Calculated properties

Task: estimate the CHGNet 0.3.0 (machine-learned potential) result for zinc oxide [R3m, #160] (-1% equibiaxial strain in (10-10)).
Answer: V/N 12 Å³/atom
When unstrained ZnO (P63mc) is measured, the volume is 11.80 Å³/atom (diffraction).